AgCNS (space group C2/c, #15), (100) plane strained biaxially by -0.5% by LC-ωPBE → computed minimum direct energy gap 8.869 eV
C8H4As2 (space group P21/c, #14) by DSH → computed minimum direct energy gap 3.073 eV
rhombohedral AlLaO3, (10-10) plane strained biaxially by +2% by HSE06 → computed minimum direct energy gap 5.338 eV, strain energy Es 8.369 meV/atom, average of the two in-plane principal stresses (tension taken as positive) 7.077 GPa [expt.: unstrained AlLaO3 (perovskite, R-3c): band gap 5.6 eV]
YbOCl (space group R-3m, #166), uniaxial strain ε = -1% along [11-20] by B3LYP (remark: 4f levels left out) → computed minimum direct energy gap 6.963 eV
AuCuK2C4 (space group P4/mmm, #123), in the Rb2CuAuC4 lattice by HSE06 → computed minimum direct energy gap 2.992 eV
AlIn5P6 (space group Pm, #6), (010) plane strained biaxially by +2.25% by GLLB-SC → computed minimum direct energy gap 1.397 eV
TiMg2O4 (space group Imma, #74), under 4 GPa pressure by PBEsol → computed minimum direct energy gap 3.442 eV
SnGe5SeTe5 (space group Cm), -3% uniaxial strain along [001] by HSE06 → computed minimum direct energy gap 0.663 eV
Fe2Na6O5 (space group Cm, #8) by HSE06 → computed minimum direct energy gap 2.696 eV, largest on-site spin moment 3.551 μ_B
Sn4Ti2SrBaO12 (space group I4mm, #107), (001) plane strained biaxially by -2% by M06-2X → computed minimum direct energy gap 6.760 eV
scheelite-type MoCaO4, (100) plane strained biaxially by -0.8% by PBEsol → computed minimum direct energy gap 3.320 eV [expt.: unstrained MoCaO4 (tetragonal scheelite, I41/a): band gap 4.5 eV (single crystal, optical absorption)]
C2H6IN (space group Pbca, #61) by DD-PBE0+SOC → computed minimum direct energy gap 4.946 eV
Sc2TlInSe4 (space group P2/m) by r2SCANh → computed minimum direct energy gap 1.109 eV
BaZn2As2 (space group P-3m1), -1% biaxial strain in the (0001) plane by PBEsol → computed minimum direct energy gap 0.339 eV
C32H34N2O2S2 (space group P-1, #2), under 3 GPa pressure by HSE06+D3(BJ) (remark: doubtful: the cell isn't fully relaxed) → computed minimum direct energy gap 1.615 eV, hole effective mass (harmonic mean over directions) 7.486 m_e
Pb3GeO8 (space group P2, #3), (001) plane strained biaxially by -4.5% by M06-2X → computed minimum direct energy gap 4.118 eV
AlLiSe2 (space group I-42d, #122) by HSE06 → computed minimum direct energy gap 3.995 eV, hole effective mass (harmonic mean over directions) 0.564 m_e [expt.: AlLiSe2 (Pna21): band gap 3.6 eV (powder, optical band gap)]
Al3InBP5 (space group Cm, #8) by r2SCANh → computed minimum direct energy gap 1.848 eV
InCaI3 (space group Cmcm, #63) by HSE06 → computed minimum direct energy gap 3.682 eV
C20H12F2N4O4 (space group C2/c), +1% biaxial strain in the (100) plane by r2SCAN+D3(BJ) → computed minimum direct energy gap 1.665 eV
NbI5 (space group P-1, #2), under 4 GPa pressure by mTASK → computed minimum direct energy gap 0.901 eV
C6H4S4 (space group P21/c, #14), under 3 GPa pressure by HSE06+D3(BJ) → computed minimum direct energy gap 1.813 eV, hole effective mass (harmonic mean over directions) 1.555 m_e
In4CdSe7 (space group C2/c, #15) by HSE06 → computed minimum direct energy gap 1.099 eV
AlN (space group F-43m), at 12 GPa by evGW0@r2SCAN → computed minimum direct energy gap 6.985 eV [expt.: AlN (F-43m): smallest direct gap 5.93 eV (film, spectroscopic ellipsometry)]
BSe (space group Fmm2) by HSEsol → computed minimum direct energy gap 3.903 eV, optical transition energy (median) 7.122 eV
Na2O (space group I41/amd, #141) by N12 (remark: doubtful: the gap is so narrow that the bands may be crossed or inverted) → computed minimum direct energy gap 0.087 eV
anatase TiO2 (space group I41/amd, #141), +1.5% shear deformation between [001] and [110] by DD-RSH-CAM → computed minimum direct energy gap 4.950 eV [expt.: unstrained TiO2 (anatase, I41/amd): smallest direct gap 3.98 eV (experiment quoted from earlier work)]
Li8Se3SO16 (space group P2, #3) by HSE06 → computed minimum direct energy gap 5.913 eV, optical transition energy (median) 12.91 eV
C16H8N2 (space group P-1, #2), under 0.5 GPa pressure by HSE06+D3 → computed minimum direct energy gap 2.190 eV
ordered TlBr0.8I0.2 (space group C2/m, #12), (001) plane strained biaxially by -1.5% by HSE06 → computed minimum direct energy gap 2.791 eV
PdSiSe3 (space group C2/m) by rev-vdW-DF2 → computed minimum direct energy gap 1.027 eV
AlGaPbBr6 (space group R3), +1% uniaxial strain along [11-20], other dimensions held by vdW-DF-C09 → computed minimum direct energy gap 2.767 eV